Mo2 Te8 Ti1 W1 [Pmm2], +1.5% uniaxial strain along [100]
functional: rev-vdW-DF2
unit-cell edge length a: 3.622 Å
b-axis lattice constant: 13.73 Å
unit cell dimension c: 6.198 Å
mass density: 7.777 g/cc
average nearest-neighbor distance: 2.741 Å
d$_{min}$(Ti–first shell): 2.751 Å

ZnGa2S4 [C2]
functional: DFT (PBEsol)
unit-cell edge length a: 7.455 Å
b-axis lattice constant: 10.38 Å
unit cell dimension c: 5.272 Å
mass density: 3.832 g/cc
lab value: ZnGa2S4 (defect chalcopyrite, I-4): density 3.8 g/cm³ (structure uncertain)

Ba3SrTa2O9 [P-3m1], -3% biaxial strain in the (0001) plane
functional: DFT (LDA)
unit-cell edge length a: 5.697 Å
unit cell dimension c: 7.841 Å
mass density: 7.576 g/cc
average nearest-neighbor distance: 2.145 Å
d$_{min}$(O–first shell): 1.889 Å
longest O bond length in the first coordination shell: 2.083 Å
lab value: unstrained Ba3SrTa2O9 (P-3m1): a = 5.95, c = 7.47 Å (powder)

defect chalcopyrite mercury gallium selenide, -0.75% uniaxial strain along [001]
functional: DFT (PBEsol)
unit-cell edge length a: 5.745 Å
unit cell dimension c: 10.73 Å
mass density: 6.150 g/cc
average nearest-neighbor distance: 2.457 Å
d$_{min}$(Ga–first shell): 2.423 Å
longest Ga bond length in the first coordination shell: 2.428 Å
lab value: unstrained HgGa2Se4 (defect chalcopyrite, I-4): a = 5.715, c = 10.78 Å (298 K), density 6.18 g/cm³

S1 Se2 Te1 W2 [P3m1], P3m1 order with 22% unlike pairs
functional: r2SCAN+D3(BJ)
unit-cell edge length a: 3.319 Å
unit cell dimension c: 13.20 Å
mass density: 9.039 g/cc
average nearest-neighbor distance: 2.526 Å

Sc3InN4 [C2/m], +0.75% uniaxial strain along [001]
functional: DFT (PBE)
unit-cell edge length a: 14.07 Å
b-axis lattice constant: 3.232 Å
unit cell dimension c: 10.73 Å
mass density: 5.322 g/cc
average nearest-neighbor distance: 2.246 Å
d$_{min}$(N–first shell): 2.201 Å

HZO (HfZrO$_{4}$) [P2$_{1}$/m]
functional: DFT (PBE)
unit-cell edge length a: 5.254 Å
b-axis lattice constant: 3.607 Å
unit cell dimension c: 7.209 Å
mass density: 8.113 g/cc
average nearest-neighbor distance: 2.069 Å
β (conventional cell): 90.01 °

layered perovskite Sr2RuO4 [I4/mmm]
functional: DFT (PBE)
unit-cell edge length a: 3.882 Å
unit cell dimension c: 12.92 Å
mass density: 5.805 g/cc
average nearest-neighbor distance: 2.132 Å
d$_{min}$(Sr–first shell): 2.453 Å
longest Sr bond length in the first coordination shell: 2.751 Å
lab value: a = 3.871, c = 12.74 Å (K2NiF4 type, tetragonal, powder, diffraction), density 5.911 g/cm³ (K2NiF4 type)

Mo1 O9 W2 [Cmmm], -1.5% biaxial strain in the (001) plane
functional: DFT (r2SCAN)
unit-cell edge length a: 7.293 Å
b-axis lattice constant: 12.61 Å
unit cell dimension c: 3.811 Å
mass density: 5.759 g/cc
average nearest-neighbor distance: 1.887 Å
d$_{min}$(O–first shell): 1.877 Å

MoP [P-6m2], at 4.5 GPa
functional: DFT (PBEsol)
unit-cell edge length a: 3.185 Å
unit cell dimension c: 3.164 Å
mass density: 7.582 g/cc
average nearest-neighbor distance: 2.426 Å
d$_{min}$(P–first shell): 2.426 Å
longest P bond length in the first coordination shell: 2.426 Å
lab value: MoP (P-6m2) at ambient pressure: density 7.271 g/cm³ (X-ray); MoP (hP2, P-6m2) at ambient pressure: a = 3.23 Å

As1 Hg1 In1 S3 [Cc], +1.5% biaxial strain in the (001) plane
functional: DFT (PBE)
unit-cell edge length a: 7.162 Å
b-axis lattice constant: 11.91 Å
unit cell dimension c: 8.105 Å
mass density: 5.035 g/cc
average nearest-neighbor distance: 2.436 Å
d$_{min}$(As–first shell): 2.265 Å

SrFeOS [Pmmm]
functional: DFT (PBE)
unit-cell edge length a: 3.960 Å
b-axis lattice constant: 4.118 Å
unit cell dimension c: 4.598 Å
mass density: 4.241 g/cc
average nearest-neighbor distance: 2.279 Å

monoclinic hafnium oxide [P2$_{1}$/c], at 3 GPa
functional: DFT (PBEsol)
unit-cell edge length a: 5.041 Å
b-axis lattice constant: 5.154 Å
unit cell dimension c: 5.195 Å
mass density: 10.50 g/cc
average nearest-neighbor distance: 2.059 Å
d$_{min}$(O–first shell): 2.030 Å
lab value: HfO2 (P21/c): a = 5.116, b = 5.172, c = 5.295 Å (on the paper's own axes); HfO2 (monoclinic, P21/c) at ambient pressure: density 10050 kg/m³

Cl3 Cs2 I3 Ni2 [Cm], -0.5% uniaxial strain along [001]
functional: DFT (PBE)
unit-cell edge length a: 13.68 Å
b-axis lattice constant: 8.032 Å
unit cell dimension c: 6.381 Å
mass density: 4.135 g/cc
average nearest-neighbor distance: 2.775 Å
d$_{min}$(I–first shell): 2.751 Å

Cr1 O4 V1 Zn1 [Imma]
functional: PBE+U
unit-cell edge length a: 6.026 Å
b-axis lattice constant: 6.035 Å
unit cell dimension c: 8.515 Å

Mn2 O1 S1 [R$\bar{3}$m], spins ferromagnetic
functional: DFT (PBEsol)
unit-cell edge length a: 3.238 Å
unit cell dimension c: 16.18 Å
mass density: 5.356 g/cc
average nearest-neighbor distance: 2.249 Å

YScInN3 [P3m1]
functional: DFT (r2SCAN)
unit-cell edge length a: 3.340 Å
unit cell dimension c: 8.019 Å
mass density: 6.232 g/cc
average nearest-neighbor distance: 2.323 Å

Co2 Fe2 Ni3 Pt1 [Pmm2], -1.6% uniaxial strain along [100]
functional: DFT (PBE)
unit-cell edge length a: 3.572 Å
b-axis lattice constant: 3.656 Å
unit cell dimension c: 7.222 Å
mass density: 10.58 g/cc
average nearest-neighbor distance: 2.503 Å
d$_{min}$(Pt–first shell): 2.556 Å

Al1 O3 V1 [R32]
functional: DFT (PBEsol)
unit-cell edge length a: 4.918 Å
unit cell dimension c: 13.20 Å
mass density: 4.538 g/cc
average nearest-neighbor distance: 1.915 Å
minimum V–neighbor distance d$_{min}$: 1.956 Å

Ge1 Si3 Ti2 V2 [Pm]
functional: DFT (PBE)
unit-cell edge length a: 4.933 Å
b-axis lattice constant: 3.666 Å
unit cell dimension c: 6.378 Å
mass density: 5.105 g/cc
average nearest-neighbor distance: 2.475 Å
β (conventional cell): 91.37 °

C3 Ge1 Sn1 V3 [Pmm2], at 2 GPa
functional: DFT (PBEsol)
unit-cell edge length a: 3.299 Å
b-axis lattice constant: 6.718 Å
unit cell dimension c: 5.081 Å
mass density: 5.606 g/cc
average nearest-neighbor distance: 2.010 Å
d$_{min}$(C–first shell): 1.909 Å

Hf2 O10 Zr3 [I4/mmm]
functional: DFT (PBEsol)
unit-cell edge length a: 3.569 Å
unit cell dimension c: 25.24 Å
mass density: 8.164 g/cc
average nearest-neighbor distance: 2.182 Å
d$_{min}$(Zr–first shell): 2.190 Å
longest Zr bond length in the first coordination shell: 2.192 Å

Fe2CoNi [P4/mmm]
functional: DFT (PBEsol)
unit-cell edge length a: 2.873 Å
unit cell dimension c: 5.329 Å
mass density: 8.656 g/cc
average nearest-neighbor distance: 2.429 Å

Co2 Ge1 Ni2 Si3 [Pm], -1.5% biaxial strain in the (001) plane
functional: DFT (PBE)
unit-cell edge length a: 5.177 Å
b-axis lattice constant: 3.165 Å
unit cell dimension c: 5.931 Å
mass density: 6.702 g/cc
average nearest-neighbor distance: 2.278 Å
d$_{min}$(Ni–first shell): 2.250 Å

Al1 Cu2 Fe2 In1 [P$\bar{6}$m2]
functional: DFT (PBE)
unit-cell edge length a: 4.285 Å
unit cell dimension c: 5.293 Å
mass density: 7.507 g/cc
average nearest-neighbor distance: 2.451 Å
d$_{min}$(In–first shell): 2.474 Å
longest In bond length in the first coordination shell: 2.865 Å

WMoTa2S8 [P3m1], -1.5% biaxial strain in the (0001) plane
functional: PBE+D3(BJ)
unit-cell edge length a: 3.179 Å
unit cell dimension c: 24.13 Å
mass density: 7.062 g/cc
average nearest-neighbor distance: 2.424 Å
d$_{min}$(S–first shell): 2.404 Å
longest S bond length in the first coordination shell: 2.442 Å

Mo2 N3 Nb1 [P$\bar{3}$m1]
functional: DFT (r2SCAN)
unit-cell edge length a: 2.877 Å
unit cell dimension c: 17.18 Å
mass density: 8.810 g/cc
average nearest-neighbor distance: 2.187 Å

Hf1 Si8 Ta1 Ti2 [Pm], at 6 GPa
functional: DFT (r2SCAN)
unit-cell edge length a: 7.064 Å
b-axis lattice constant: 3.562 Å
unit cell dimension c: 7.034 Å
mass density: 6.588 g/cc
average nearest-neighbor distance: 2.485 Å
d$_{min}$(Ta–first shell): 2.595 Å

TaVO4 [P-421m], spins ferromagnetic
functional: DFT (PBEsol)
unit-cell edge length a: 4.677 Å
unit cell dimension c: 5.951 Å
mass density: 7.548 g/cc
average nearest-neighbor distance: 1.968 Å

cubic perovskite RbZnF3 [Pm-3m], +1% biaxial strain in the (111) plane
functional: DFT (PBE)
unit-cell edge length a: 4.206 Å
mass density: 4.641 g/cc
average nearest-neighbor distance: 2.274 Å
d$_{min}$(Rb–first shell): 2.957 Å
longest Rb bond length in the first coordination shell: 2.991 Å
strain component in the direction normal to (111): -0.736 %
lab value: unstrained RbZnF3 (Pm-3m): a = 4.122 Å

Ge3 Sb2 Se3 Te3 [C2/m], +1.6% biaxial strain in the (001) plane
functional: DFT (PBEsol)
unit-cell edge length a: 13.25 Å
b-axis lattice constant: 5.831 Å
unit cell dimension c: 8.112 Å
mass density: 6.089 g/cc
average nearest-neighbor distance: 2.796 Å
d$_{min}$(Te–first shell): 2.877 Å

HfTiC2 [Pmmn], +0.75% biaxial strain in the (010) plane
functional: DFT (PBE)
unit-cell edge length a: 3.211 Å
b-axis lattice constant: 4.512 Å
unit cell dimension c: 6.409 Å
mass density: 8.956 g/cc
average nearest-neighbor distance: 2.228 Å
d$_{min}$(C–first shell): 2.205 Å